| compound | symmetry | system | theory | remark | incompressibility [GPa] | measured |
|---|---|---|---|---|---|---|
| hexagonal LiMg2 | P-6m2, hexagonal | - | PBEsol | - | 30 | - |
| sellaite (MgF2) | - | - | MACE-MPA-0 (machine-learned potential) | - | 87 | bulk modulus = 101.9 GPa (298 K, ultrasonic pulse superposition) |
| orthorhombic TaVN2 | Pmm2, orthorhombic | - | PBEsol | - | 348 | - |
| Ti2SiGeO8 | Imm2 | - | SevenNet-0+D3(BJ) (machine-learned potential) | - | 238 | - |
| Cd3Hg4S4Se3 | R3m | - | SevenNet-l3i5+D3(BJ) (machine-learned potential) | - | 53 | - |
| tetragonal MnSi2 | I4/mcm, tetragonal | - | PBE | - | 183 | - |
| Nb5MoC3P3 | P3m1 | - | PET-MAD-S 1.6 (machine-learned potential) | - | 229 | - |
| Zr2CTe | P63/mmc | - | SevenNet-0 (machine-learned potential) | - | 125 | - |
| cubic FeIr3 | Pm-3m, cubic | - | SevenNet-l3i5 (machine-learned potential) | - | 286 | - |
| trigonal In5Ga3Se6S2 | P3m1, trigonal | - | PET-MAD-S 1.6+D3(BJ) (machine-learned potential) | - | 32 | - |
| NbC | Fm-3m | on the lattice of VC | SevenNet-0 (machine-learned potential) | - | 615 | unstrained NbC (NaCl type, Fm-3m): bulk modulus = 311 GPa |
| trigonal PbSi5C6 | P3m1, trigonal | - | GFN1-xTB (tight binding) | - | 184 | - |
| rhombohedral TlSbO3 | R-3, rhombohedral | - | PET-OMAD-S (machine-learned potential) | doubtful: it relaxed to a cell whose proportions differ from the given one's by over 8% | 20 | - |
| B20 RuSi | - | - | PBE | - | 216 | - |
| KVSe2 | C2/c | - | MACE-MPA-0 (machine-learned potential) | doubtful: it relaxed to a cell whose proportions differ from the given one's by over 8% | 15 | - |
| LiCaP | P-62m | - | PET-OMat-S (machine-learned potential) | - | 49 | - |
| wurtzite SiGe | P63mc, hexagonal | - | LDA | - | 86 | - |
| hexagonal RbBiTe2 | P63/mmc, hexagonal | - | MACE-MPA-0 (machine-learned potential) | - | 21 | - |
| bct Sn | I4/mmm, tetragonal | - | PET-MAD-S 1.6 (machine-learned potential) | - | 48 | bulk modulus = 56.65 GPa (body-centered tetragonal, high-pressure phase, extrapolated to zero pressure, diamond anvil XRD) |
| trigonal InGa2Sb3 | P3m1, trigonal | - | PET-OMAD-S (machine-learned potential) | - | 45 | - |
| LiNbO3-type MnSnO3 | - | - | SevenNet-l3i5 (machine-learned potential) | - | 152 | MnSnO3 (perovskite structure, Pnma): bulk modulus = 196 GPa (powder, isothermal, zero-pressure value from 7-20 GPa data, derivative assumed 4, static compression) |
| orthorhombic HgInGaSe4 | Aem2, orthorhombic | - | PET-OMat-S (machine-learned potential) | - | 27 | - |
| diamond-cubic Ge | - | - | PBEsol | - | 68 | bulk modulus = 77 GPa (experimental reference value) |
| tetragonal YSc2InN4 | I-4m2, tetragonal | - | PET-OMat-S (machine-learned potential) | - | 166 | - |
| K2AgAlCl6 | Fm-3m | - | r2SCAN | - | 34 | - |
| trigonal Ce2ZrS6 | P-3m1, trigonal | - | PBEsol | - | 90 | - |
| tetragonal HfZr3N4 | P4/mmm, tetragonal | - | SevenNet-l3i5 (machine-learned potential) | - | 248 | - |
| hexagonal TlGaSeTe | P-6m2, hexagonal | - | LDA | - | 31 | - |
| trigonal MgHgSe2 | P3m1, trigonal | - | PET-OMat-S (machine-learned potential) | - | 43 | - |
| rhombohedral Nb5CN4 | R-3m, rhombohedral | - | PET-MAD-S 1.6 (machine-learned potential) | - | 272 | - |
| orthorhombic CoNi3 | Cmmm, orthorhombic | - | MACE-MPA-0 (machine-learned potential) | - | 218 | - |
| monoclinic CoZn5O6 | Cm, monoclinic | - | rigid-ion Morse (force field) | not the ground state | 145 | - |